First-principles data

HSE06 run on beta-potassium sulfate (remark: the highest of several in any direction) finished: LO phonon at Γ = 1218 cm⁻¹
vdW-DF2 run on pyrochlore ytterbium titanate finished: calculated band gap = 0.00 eV
HISS run on NaCl-type lutetium nitride, based on the r2SCAN crystal structure finished: calculated least direct gap = 2.13 eV [experiment: smallest direct gap = 1.6 eV (optical interband edge)]
HSE06+D3 run on yttrium gallium garnet (Y₃Ga₅O₁₂) finished: bulk modulus = 183 GPa [experiment: bulk modulus = 175 GPa (garnet, single crystal, from measured elastic constants, Brillouin scattering)]
r2SCAN run on B27 iron monoboride finished: spin moment of Fe = 2.19 μB [experiment: ordered moment = 1.1 μB (for Fe, 4 K, magnetisation)]
B3LYP run on BeAl₂O₄ (beryllium aluminate) (space group Pnma, no. 62) finished: calculated least direct gap = 8.64 eV [experiment: band gap = 9.0 eV (approximate value)]
LDA run on Ca₄GdO(BO₃)₃ (GdCOB) (space group Cm, no. 8) finished: bulk modulus = 116 GPa
r²SCAN0 run on fluorite uranium dioxide finished: elastic constant C33 = 411 GPa, elastic constant C44 = 73.0 GPa, elastic constant C66 = 73.0 GPa [experiment: C44 = 64.1 GPa (single crystal, 300 K)]
r²SCAN+rVV10 run on chalcopyrite cadmium silicon phosphide finished: lattice constant a = 5.679 Å, lattice constant c = 10.443 Å [experiment: a = 5.678 Å]
revPBE run on ZnWO₄ (zinc tungstate) (space group P2/c, no. 13) (remark: the highest polar mode's) finished: TO phonon at Γ = 818 cm⁻¹
r²SCANh run on PbCrO4 (space group P21/c) finished: calculated band gap = 2.79 eV [experiment: band gap = 2.3 eV]
revPBE run on ilmenite-type cobalt titanate (remark: in its own antiferromagnetic order) finished: net moment = 0.00 μB per atom
HSEsol run on CoGa2O4 (space group Imma) finished: volume = 10.0 Å³ per atom
r²SCAN+D3 run on calcite-type cadmium carbonate finished: volume = 11.4 Å³ per atom [experiment: volume = 11.39 Å³/atom (diffraction)]
optB88-vdW run on Zn₂P₂S₆ (zinc phosphorus trisulfide) (space group C2/m, no. 12) finished: energy of formation = -0.45 eV per atom
PET-OMat, Reuss's bound at 300 K, on a structure that the potential relaxed and DFT didn't run on rock-salt NaCl (space group Fm-3m) finished: bulk modulus = 17 GPa [experiment: bulk modulus = 24 GPa (300 K)]
PBE+D3 run on NdTe₂ (neodymium ditelluride) (space group P4/nmm, no. 129) finished: lattice constant a = 4.450 Å, lattice constant c = 9.035 Å [experiment: a = 4.377, c = 9.06 Å (Cu2Sb type)]
r²SCAN+D3 run on NdFeO₃ (neodymium orthoferrite) (space group Pnma, no. 62) (remark: 4f moments left out) finished: spin moment of Fe = 3.79 μB [experiment: ordered moment = 4.57 μB (orthorhombic perovskite, powder, for Fe, neutron diffraction)]
PBE run on rhombohedral boron carbide finished: volume = 7.4 Å³ per atom
HSE06+D3 run on α-copper(I) azide finished: volume = 13.2 Å³ per atom
vdW-DF2 run on CoSc₂ (space group I4/mcm, no. 140) finished: lattice constant a = 6.344 Å, lattice constant c = 5.760 Å [experiment: a = 6.374, c = 5.616 Å (CuAl2 type)]
PBE+D3 run on CdI2-type cobalt(II) bromide (remark: D3 may have made this false) finished: energy of formation = -0.30 eV per atom [experiment: formation enthalpy = -52.8 kcal/mol (298 K)]
HSE06+D3 run on Ge₂Na₂Se₆Zn (space group I4/mcm, no. 140) finished: lattice constant a = 7.574 Å, lattice constant c = 18.552 Å [experiment: a = 7.757, c = 18.734 Å (293 K, diffraction)]
HSEsol run on PbF2 (space group Fm-3m) finished: isotropic shear modulus = 26.1 GPa, isotropic Young's modulus = 70.6 GPa, isotropic Poisson's ratio = 0.352, elastic constant C11 = 118 GPa, elastic constant C12 = 60.6 GPa, elastic constant C13 = 60.6 GPa [experiment: shear modulus = 22.7 GPa (β), Young's modulus = 60.6 GPa (β), Poisson's ratio = 0.33 (β), C11 = 88.8 GPa (fluorite, single crystal), C12 = 47.2 GPa (cubic, single crystal, 300 K)]
vdW-DF3-opt2 run on NaV2O4 (space group C2/c) finished: calculated least direct gap = 0.22 eV
PBE+D3 run on cubic Sc2O3 (space group Ia-3) finished: isotropic shear modulus = 81.4 GPa, isotropic Young's modulus = 211 GPa, isotropic Poisson's ratio = 0.298, elastic constant C11 = 273 GPa, elastic constant C12 = 125 GPa, elastic constant C13 = 125 GPa [experiment: shear modulus = 90 GPa (cubic, 293 K), Young's modulus = 221 GPa, Poisson's ratio = 0.288 (polycrystal, 99.8% dense, ultrasonic pulse-echo)]
r²SCAN+D3 run on ZrSi2 (space group Cmcm) finished: elastic constant C33 = 309 GPa, elastic constant C44 = 116 GPa, elastic constant C66 = 121 GPa
optB86b-vdW run on Pb₃Y₅ (space group P6₃/mcm, no. 193) finished: net moment = 0.00 μB per atom
BEEF-vdW, with its ensemble's spread run on rock salt niobium nitride finished: energy of formation = -0.88 eV per atom [experiment: NbN (hexagonal): formation enthalpy = -56.8 kcal/mol]
HSE06 run on ZnSeO₃ (zinc selenite) (space group Pbca, no. 61) finished: energy of formation = -1.12 eV per atom [experiment: ZnSeO3 (phase not stated): formation enthalpy = -155.9 kcal/mol (298 K)]
HSE06+D3 run on eitelite C₂MgNa₂O₆ finished: calculated least direct gap = 6.82 eV
PBE0 run on MnGa4 (space group Im-3m) finished: spin moment of Mn = 2.81 μB [experiment: ordered moment = 0.8 μB (for Mn, at 1.5 K, by neutron powder diffraction, on a polycrystal)]